Task: estimate the HSE result for the BaGa(1 0 0) surface (I4/mmm, tetragonal) (film 11.0 angstroms in thickness) (remark: doubtful).
Answer: near-Fermi-level density of states (DOS, window half-width ≈ 0.2 eV) 0.750 states/eV per atom

Q: What does HSE give for the MgIrGe(1 0 0) surface (P4/nmm, tetragonal) (film 8.2 angstroms in thickness)?
A: The near-Fermi-level density of states (DOS, window half-width ≈ 0.2 eV) is 0.301 states/eV per atom.

Task: estimate the GGA-PBEsol result for the (010) surface of CrIr5 (Cmmm) (22.7 Å film).
Answer: near-Fermi-level density of states (DOS, window half-width ≈ 0.2 eV) 0.903 states/eV per atom, near-EF spin polarization 17.13 % and largest atomic spin magnetic moment 1.115 μB

Task: estimate the MGGAC result for the PdSbF6(0 0 1) surface (Fm-3m, cubic) (film 8.3 angstroms in thickness).
Answer: near-Fermi-level density of states (DOS, window half-width ≈ 0.2 eV) 0.620 states/eV per atom

Q: What does TM give for Hf2Ni (I4/mcm)?
A: The near-Fermi-level density of states (DOS, window half-width ≈ 0.2 eV) is 0.998 states/eV per atom.

Task: estimate the HSE result for the Ru4Rh3(0001) surface (P63/m, hexagonal) (film 4.3 angstroms in thickness).
Answer: near-Fermi-level density of states (DOS, window half-width ≈ 0.2 eV) 0.842 states/eV per atom

Q: What does HSE give for the (10-11) surface of Fe3Ga2 (R-3m) (10.1 Å film)?
A: The near-Fermi-level density of states (DOS, window half-width ≈ 0.2 eV) is 0.254 states/eV per atom, the near-EF spin polarization is 5.69 % and the largest atomic spin magnetic moment is 3.189 μB.

Task: estimate the GGA-PBEsol result for the Sc4TiN4(1 0 0) surface (I4/m, tetragonal) (film 7.0 angstroms in thickness).
Answer: near-Fermi-level density of states (DOS, window half-width ≈ 0.2 eV) 0.469 states/eV per atom

Q: What does LDA give for the La3GaO(1 1 0) surface (C2/m, monoclinic) (film 12.4 angstroms in thickness)?
A: The near-Fermi-level density of states (DOS, window half-width ≈ 0.2 eV) is 0.952 states/eV per atom.

Task: estimate the r²SCAN result for the Sc4Co2Cu(0001) surface (R-3m, rhombohedral) (film 21.1 angstroms in thickness).
Answer: near-Fermi-level density of states (DOS, window half-width ≈ 0.2 eV) 0.709 states/eV per atom

Task: estimate the LDA result for the YNbSi(1 0 0) surface (P4/nmm, tetragonal) (film 7.9 angstroms in thickness).
Answer: near-Fermi-level density of states (DOS, window half-width ≈ 0.2 eV) 0.981 states/eV per atom

Q: What does HSE give for the TiIr5(1 0 0) surface (Cmmm, orthorhombic) (film 7.6 angstroms in thickness)?
A: The near-Fermi-level density of states (DOS, window half-width ≈ 0.2 eV) is 0.786 states/eV per atom.

Task: estimate the r2SCAN+SOC result for ErIr2Si2 (I4/mmm, tetragonal).
Answer: near-Fermi-level density of states (DOS, window half-width ≈ 0.2 eV) 0.508 states/eV per atom, largest atomic spin magnetic moment 2.692 μB and magnitude of the largest atomic orbital magnetic moment 1.020 μB
Measurements on it find an ordered moment of 8.76 μB (for Er, neutron diffraction and Mössbauer study).

Q: What does optB88-vdW give for the Nb2VWC3(11-20) surface (R3m, rhombohedral) (film 7.7 angstroms in thickness)?
A: The near-Fermi-level density of states (DOS, window half-width ≈ 0.2 eV) is 0.538 states/eV per atom.

Q: What does r²SCAN give for the ZrNi2Si(10-10) surface (P63/mmc, hexagonal) (film 3.4 angstroms in thickness)?
A: The near-Fermi-level density of states (DOS, window half-width ≈ 0.2 eV) is 0.691 states/eV per atom.

Q: What does r2SCAN+rVV10 give for the SrNi4Ga2(1 0 1) surface (I4/mcm, tetragonal) (film 10.5 angstroms in thickness)?
A: The near-Fermi-level density of states (DOS, window half-width ≈ 0.2 eV) is 0.719 states/eV per atom.

Task: estimate the GGA-PBEsol result for the Hf2TiN2(0 0 1) surface (C2/m, monoclinic) (film 11.3 angstroms in thickness).
Answer: near-Fermi-level density of states (DOS, window half-width ≈ 0.2 eV) 0.584 states/eV per atom

Q: What does GGA-PBEsol give for the TiIrAl2(1 0 0) surface (I-4m2, tetragonal) (film 7.8 angstroms in thickness)?
A: The near-Fermi-level density of states (DOS, window half-width ≈ 0.2 eV) is 0.509 states/eV per atom.

Q: What does HSE give for the (001) surface of Y5Bi4S (I4/m) (6.1 Å film) (remark: doubtful)?
A: The near-Fermi-level density of states (DOS, window half-width ≈ 0.2 eV) is 0.317 states/eV per atom.

Q: What does r²SCAN give for La2Rh2In3 (C2/m, monoclinic)?
A: The near-Fermi-level density of states (DOS, window half-width ≈ 0.2 eV) is 0.620 states/eV per atom.

Q: What does GGA-PBEsol give for the (11-20) surface of SrMgZn (P-6m2) (7.2 Å film) (remark: doubtful)?
A: The near-Fermi-level density of states (DOS, window half-width ≈ 0.2 eV) is 0.896 states/eV per atom.

Q: What does HSE12 give for the WPd4Au(1 1 0) surface (Pmmm, orthorhombic) (film 6.8 angstroms in thickness)?
A: The near-Fermi-level density of states (DOS, window half-width ≈ 0.2 eV) is 0.403 states/eV per atom.

Task: estimate the r2SCAN+rVV10 result for an atomically thin sheet of CoRe2O8 (P-3m1, trigonal) (number of layers: 1).
Answer: near-Fermi-level density of states (DOS, window half-width ≈ 0.2 eV) 0.267 states/eV per atom, near-EF spin polarization -100 % and largest atomic spin magnetic moment 2.706 μB

Q: What does HISS+SOC give for a (001) thin film of RhPt2Bi4 (thickness ≈ 12 Å, indices referred to the ordered cell, As substituted for the outermost Bi)?
A: The near-Fermi-level density of states (DOS, window half-width ≈ 0.2 eV) is 0.393 states/eV per atom.